According to DFT-HSE06, CuZnGaSe3 (Cm) (Cm order with 57% unlike pairs) has a calculated band gap Eg of 0.45 eV.
At the DFT-HSE06 level, Sc2PtCu2 (I4/mmm) (-1.6% uniaxial strain along [110]) shows a calculated band gap Eg of 0.00 eV.
At the DFT-r2SCAN level, HgMg4SeTe4 (Cm) (at 4.5 GPa) shows a calculated band gap Eg of 2.03 eV.
According to mBEEF, downeyite (SeO2) has a calculated band gap Eg of 3.90 eV.
According to DFT-PBEsol, CdZnSSe (P6_3mc) (+1% biaxial strain in the (10-10) plane) has a calculated band gap Eg of 1.01 eV. Experimentally, Cd0.5Zn0.5S0.5Se0.5 (wurtzite, P63mc) has a band gap of 2.43 eV (film, 300 K, optical transmission).
At the HSE03 level, Hf4GaO8 (F-43m) (-1.5% biaxial strain in the (001) plane, other dimensions held) shows a calculated band gap Eg of 0.00 eV.
At the TASK level, BaPbSeTe (R3m) shows a calculated band gap Eg of 2.78 eV.
According to OFR2, PbSnO3 (R-3c) (at 6 GPa) has a calculated band gap Eg of 2.06 eV. Measurements on PbSnO3 (Fd-3m) at ambient pressure find a band gap of 2.8 eV (powder, UV-vis diffuse reflectance).
According to DFT-HSE06, AlSiO3 (P-31m) (+1% biaxial strain in the (0001) plane) has a calculated band gap Eg of 6.77 eV.
At the v2-sregTM level, CrPt2Al (P4/mmm) shows a calculated band gap Eg of 0.00 eV.
At the DFT-HSE06 level, Ca6Cd2N (Fm-3m) (+1% biaxial strain in the (111) plane, other dimensions held) shows a calculated band gap Eg of 0.00 eV.
According to DFT-PBEsol, HfZr5C6 (C2/m) (+1.5% biaxial strain in the (100) plane) has a calculated band gap Eg of 0.00 eV.